DFT results

Na6ZnGe2 (No. 12) was studied in PET-OMAD-S (machine-learned potential) (remark: without LO-TO splitting), where its highest phonon wavenumber at q = 0 (without LO–TO splitting) equals 264 cm-1.

Mg6WTeO12 (No. 148) was studied in SevenNet-l3i5 (machine-learned potential) (remark: without LO-TO splitting), where its highest phonon wavenumber at q = 0 (without LO–TO splitting) equals 805 cm-1.

Co6Cd2CN (No. 123) was studied in SevenNet-0 (machine-learned potential) (remark: without LO-TO splitting), where its highest phonon wavenumber at q = 0 (without LO–TO splitting) equals 659 cm-1.

Within EAM (force field), hcp Re ((11-20) in-plane biaxial strain of +3%, no out-of-plane cell relaxation) (remark: without LO-TO splitting) is found to have a highest phonon wavenumber at q = 0 (without LO–TO splitting) of 226 cm-1.

hexagonal NbB2 was studied in DFT-r2SCAN (remark: without LO-TO splitting), where its highest phonon wavenumber at q = 0 (without LO–TO splitting) equals 799 cm-1.

B2NP (P3m1) (+2% biaxial strain in the (11-20) plane) was studied in GFN1-xTB (tight binding) (remark: without LO-TO splitting), where its highest phonon wavenumber at q = 0 (without LO–TO splitting) equals 901 cm-1.

Within bond-order (force field), zinc-blende CdTe (F-43m) (-2.4% biaxial strain in the (001) plane) (remark: without LO-TO splitting) is found to have a highest phonon wavenumber at q = 0 (without LO–TO splitting) of 190 cm-1. As measured, unstrained CdTe (F-43m) has a highest zone-centre phonon of 141 cm⁻¹ (Raman scattering).

Within PET-OMAD-S (machine-learned potential), MgLa6In (P4/mmm) (remark: without LO-TO splitting) is found to have a highest phonon wavenumber at q = 0 (without LO–TO splitting) of 173 cm-1.

Within WC, CdHgSe2 (No. 115) (remark: without LO-TO splitting) is found to have a highest phonon wavenumber at q = 0 (without LO–TO splitting) of 188 cm-1.

zinc-blende GaP (No. 216) (+1.2% (001) biaxial strain) was studied in DFT-PBE (remark: without LO-TO splitting), where its highest phonon wavenumber at q = 0 (without LO–TO splitting) equals 338 cm-1. When unstrained GaP (F-43m) is measured, the highest zone-centre phonon is 364.8 cm⁻¹ (far-infrared ellipsometry).

lonsdaleite Ge (4.5 GPa) was studied in DFT-r2SCAN (remark: without LO-TO splitting), where its highest phonon wavenumber at q = 0 (without LO–TO splitting) equals 316 cm-1. In experiments on Ge (4-layer polytype, P63/mmc) at ambient pressure, the highest zone-centre phonon is 299 cm⁻¹ (powder, Raman).

Fe3Co2Pt (No. 65) was studied in PET-OMat-S (machine-learned potential) (remark: without LO-TO splitting), where its highest phonon wavenumber at q = 0 (without LO–TO splitting) equals 254 cm-1.